At the r²SCAN+rVV10 level, Ag2Mg2CdSe4 [R-3m] shows a formation energy of -0.79 eV/atom.
According to r²SCAN+rVV10, WBSe3 [No. 164] (temperature: 300) has a lattice thermal conductivity along c at 300 K by the Boltzmann equation in r2SCAN of 0.99 W/(m K).
According to PBEsol, with HSE06's band energies, MoSe2 (molybdenum diselenide) [No. 187] (carriers: electrons) has an acoustic phonons' share of the electrons' resistance, to the nearest 5% of 15 % and an electrons' density-of-states mass on HSE06's bands of 1.51 mₑ.
According to HSE06, HgTaO3 [No. 116] has a calculated band gap of 4.48 eV.
According to r²SCAN+rVV10, In3SnO6 [No. 206] has a least plasma energy over polarisations of 3.13 eV, a ratio of the second-greatest to the greatest of the three principal plasma energies of 1, a share of sunlight that a flat surface absorbs of 57 %, a transmittance of daylight through a film 10 nm thick of 97 %, a plasmonic quality −ε1/ε2 at 633 nm of 0.00 and a reflectance at 633 nm of 3 %.
According to r²SCAN, alpha-yttrium disilicate(001) has a surface energy of 0.93 J/m2.
At the PBEsol, with the gap widened to HSE06's level, LiNbTcBi [No. 216] (carriers: holes) shows an electronic permittivity with the gap widened to HSE06's of 25.9 and a static permittivity with the gap widened to HSE06's of 56.8.
According to HSE06, KGaGeAs2 [No. 160] has a calculated least direct gap of 0.69 eV.
At the r²SCAN level, C15 YCo2 shows a volume of 15.4 Å³/atom. When it is measured, the volume is 15.65 Å³/atom (diffraction).
According to r²SCAN+rVV10, Ge2SbO6 [No. 162] has a magnetic moment of 0.00 μB/atom.
According to r²SCAN, of the electrons alone, at long wavelengths, ordered K0.5Na0.5Cu3S2 [No. 166] has a refractive index of 2.467 and a birefringence of 0.706.
At the HSE06 level, CuBeGaSe3 [No. 8] shows a magnetic moment of 0.00 μB/atom.